Formula; Space group; Case; experimental value; Theory; Remark; Result
(1 1 6)-oriented tetragonal PtFe₂ surface; #141; -; -; r2SCAN; -; surface energy 1.96 J/m2
hexagonal Be₅Hf; #191; -; -; r2SCAN; -; "shear modulus 124 GPa; Young's modulus 285 GPa"
tetragonal BeLiAs; #129; -; -; r2SCAN; -; bulk modulus 57 GPa
monoclinic ZrTl₂Se₃; #11; -; -; HSEsol; -; formation energy -1.01 eV/atom
Dy3Fe6Ge5; Immm; -; -; r2SCAN; 4f moments left out; "largest atomic moment 2.73 μB; magnetisation 0.00 T; size of the spin polarisation at Fermi level 0.00 %; lead of parallel spins over the best other order -39 meV per magnetic atom"
orthorhombic potassium ruthenate(VI); #62; -; -; HSE06; -; calculated least direct gap 2.63 eV
rhombohedral FeTl₃O₆; #148; -; -; HSE06; -; "largest atomic moment 4.07 μB; magnetisation 0.00 T; lead of parallel spins over the best other order -14 meV per magnetic atom"
orthorhombic Tm₅AsS₄; #71; -; -; r2SCAN; -; formation energy -2.14 eV/atom
(0 0 1)-oriented tetragonal Al₄Co₅Si surface; #123; -; -; r2SCAN; -; surface energy 2.56 J/m2
monoclinic Al₄Fe₃Mn₂; #12; -; -; r2SCAN; -; calculated band gap 0.00 eV
monoclinic sodium yttrium oxide; #15; -; -; HSE06; -; calculated least direct gap 5.99 eV
LaNiIn4; Cmcm; (110) surface, no spin; -; r2SCAN; -; work function 3.59 eV
rhombohedral PtMgO₃; #148; -; -; HSE06; -; calculated band gap 3.84 eV
(1 1 1)-oriented cubic Cs₃SbS₃ surface; #198; -; -; r2SCAN+rVV10; -; surface energy 0.29 J/m2
tetragonal Co₄Ti₄Ge₇; #139; -; -; r2SCAN; -; formation energy -0.44 eV/atom
rhombohedral CuBa₂O₂Cl; #166; -; -; HSE06; -; calculated band gap 3.88 eV
rhombohedral Sb₈S₃; #166; -; -; vdW-DF3-opt2; -; formation energy -0.10 eV/atom
CuSiO3; Pmma; -; -; r2SCAN+U; -; formation energy -2.16 eV/atom
tetragonal Cd₅TeS₄; #82; -; -; r2SCAN+rVV10; -; formation energy -0.72 eV/atom
monoclinic MnRb₃O₃; #14; -; -; r2SCAN+U; -; "calculated least direct gap 2.07 eV; calculated band gap with spin-orbit coupling 2.07 eV"
Fe5Co3; Im-3m; -; -; PBEsol; -; formation energy -0.01 eV/atom
cubic InEu₃O; #221; -; -; r2SCAN; -; formation energy -1.52 eV/atom
antiperovskite Mn3NiN; Pm-3m; -; -; r2SCAN; -; "largest atomic moment 3.08 μB; magnetisation 0.00 T; size of the spin polarisation at Fermi level 0.00 %; lead of parallel spins over the best other order -42 meV per magnetic atom"
orthorhombic strontium dihydride; -; -; SrH2 (P63/mmc): bulk modulus 42.4 GPa (extrapolated to zero pressure from above about 7 GPa, at room temperature, by x-ray diffraction under compression, on a powder); r2SCAN+rVV10; -; bulk modulus 41 GPa
(1 1 0)-oriented monoclinic HoNaCl₄ surface; #13; -; -; r2SCAN+rVV10; -; surface energy 0.29 J/m2
orthorhombic PtK₂Te₂; #71; -; -; r2SCAN; -; net magnetic moment 0.00 μB/atom
CdAlSbTe; R3m; -; -; r2SCAN; -; "shear modulus 13 GPa; Young's modulus 35 GPa"
(1 0 1̄)-oriented monoclinic SnTi₃O₈ surface; #3; -; -; r2SCAN; -; surface energy 1.36 J/m2
hexagonal Al₅Mn; #189; -; -; r2SCAN; -; "shear modulus 58 GPa; Young's modulus 139 GPa"
monoclinic AgAlS₂O₈; #12; -; -; HSE06; -; calculated band gap 5.69 eV
monoclinic Zn₇MgO₈; #8; -; -; r2SCAN; -; formation energy -1.79 eV/atom
hexagonal hafnium disilicide; #181; -; HfSi2 (Cmcm): volume 16.23 Å³/atom (diffraction); r2SCAN; -; volume 16.0 Å³/atom